C7H13ClN2O5 (P21/c): theory against experiment

### Volume
| source | value | notes |
|---|---|---|
| rVV10 | 8.99 Å³/atom | calculated |
| lab | 9.60 Å³/atom | 293 K, diffraction |